| formula | space group | system | theory | remark | result | measured |
|---|---|---|---|---|---|---|
| L12 MnNi<sub>3</sub>(111) | - | slab thickness = 8.1 Å | DFT-PBEsol | - | average nearest-neighbor distance 2.446 Å; separation of the film's two opposite outermost atomic planes 6.198 Å; shortest interatomic distance d<sub>min</sub> 2.440 Å | - |
| Mg<sub>6</sub>As<sub>2</sub>BiSb | No. 42 | Si<sub>As</sub>, 1 out of 10 | DFT-PBE | - | computed energy gap between occupied and unoccupied states 0.000 eV | - |
| SiO<sub>2</sub>(100) | No. 4 | slab thickness = 13.1 Å | DFT-PBEsol | - | average nearest-neighbor distance 1.589 Å; separation of the film's two opposite outermost atomic planes 11.53 Å; shortest interatomic distance d<sub>min</sub> 1.533 Å | - |
| Al<sub>3</sub>In | No. 221 | - | DFT-PBE | - | electronic density of states near the Fermi level (within about 0.4 eV) 0.456 states/eV per atom; ΔH<sub>mix</sub> from the Fm-3m end members Al and In 158.6 meV/atom | - |
| MoReS<sub>4</sub> | - | neutral V<sub>S</sub> (next to 2 Mo and 1 Re) in a sheet, 36 atoms per supercell, pure elements as reference | DFT-PBEsol | - | formation energy 1.30 eV | - |
| Cs<sub>2</sub>PbSnBr<sub>4</sub>Cl<sub>2</sub> | No. 139 | - | PBE0@PBE | - | computed bandgap energy 2.21 eV | - |
| Ni6Ge2P | P-62m | (10-10) surface, 15.9 Å film | MACE-MPA-0 (machine-learned potential) | - | E<sub>surf</sub> 1.58 J/m^2 | - |
| L12 Pd<sub>3</sub>Sn(111) | No. 221 | slab thickness = 9.3 Å | DFT-HSE06 | - | computed bandgap energy 0.00 eV | - |
| β-Al<sub>2</sub>TiO<sub>5</sub> | - | - | DFT-PBEsol | - | E<sub>form</sub> -3.09 eV per atom | formation enthalpy = -2625.5 kJ/mol (298 K) |
| GaAl<sub>5</sub>N<sub>6</sub> | No. 157 | - | SevenNet-l3i5 (machine-learned potential) | - | E<sub>form</sub> -1.30 eV per atom | - |
| Pt2GeSi | - | (100) film, about 10 Å thick ({110} on the underlying tetragonal axes), with Sn for the outermost Ge | r²SCAN+rVV10 | - | electronic density of states near the Fermi level (within about 0.2 eV) 0.228 states/eV per atom | - |
| InGaAlN<sub>3</sub>(11-20) | No. 156 | slab thickness = 6.6 Å | PBE+D3 | - | ionization energy 5.43 eV | - |
| NaLiSiH<sub>6</sub>(110) | No. 216 | slab thickness = 7.5 Å | HSE06@PBE | - | ionization energy 5.29 eV | - |
| Sn2GeSiO8 | Cmm2 | neutral Si-on-Sn antisite (site 2 of 2), 24-atom cell | DFT-r2SCAN | - | computed largest eigenvalue gap in the neighborhood of the Fermi level 2.181 eV; computed energy gap between occupied and unoccupied states 2.181 eV | - |
| InTe | No. 160 | - | SevenNet-l3i5+D3(BJ) (machine-learned potential) | - | volume per atom 34.9 Å³/atom | InTe (Fm-3m): volume = 29.22 Å³/atom (diffraction) |
| V<sub>3</sub>W | No. 225 | - | DFT-PBE | - | electronic density of states near the Fermi level (within about 0.4 eV) 1.319 states/eV per atom; ΔH<sub>mix</sub> from the Im-3m end members V and W -36.11 meV/atom | - |
| L12 LuGa<sub>3</sub>(111) | - | slab thickness = 4.9 Å | DFT-PBE | - | electronic density of states near the Fermi level (within about 0.2 eV) 0.573 states/eV per atom | - |
| CdO(110) | No. 225 | slab thickness = 11.7 Å | revPBE | - | computed bandgap energy 0.00 eV | bulk CdO (Fm-3m): optical gap = 2.2 eV |
| RuNi2Si6 | Immm | (001) surface, 17.4 Å film | DFT-PBEsol | - | work function Φ 5.09 eV | - |
| Ge3Si3N8 | R3 | Al substituting for Ge, 1 in 6 | PW91 | doubtful | total spin magnetic moment of the cell 0.996 Bohr magnetons | - |
| Ru<sub>2</sub>NiAl<sub>3</sub>(100) | No. 65 | slab thickness = 6.2 Å | DFT-PBE | - | work function Φ 4.90 eV | - |
| BN | - | neutral V<sub>N</sub> in a sheet, calculated in a cell of 32 atoms | RPBE | - | ionization energy 3.07 eV | - |
| HfSnO4 | - | (010) film, about 10 Å thick ({110} on the underlying tetragonal axes), with Se for the outermost O | DFT-PBEsol | - | electronic density of states near the Fermi level (within about 0.2 eV) 0.076 states/eV per atom | - |
| ScVNO(11-20) | No. 160 | slab thickness = 7.5 Å | DFT-PBE | doubtful | electronic density of states near the Fermi level (within about 0.2 eV) 0.678 states/eV per atom | - |